First-principles data

Within r²SCAN+D3(BJ), a two-dimensional (2D) nanosheet of Ti4N4Cl3Br [Fmm2] (1 layer) is found to have a cleaving energy of 0.27 J/m2.

As measured, bulk TiAl (P4/mmm) has a band gap of 0 eV (metallic, no gap). Within AM05, the (110) TiAl surface [Pmmm] (4.7 Å film) is found to have a theoretical band gap of 0.00 eV.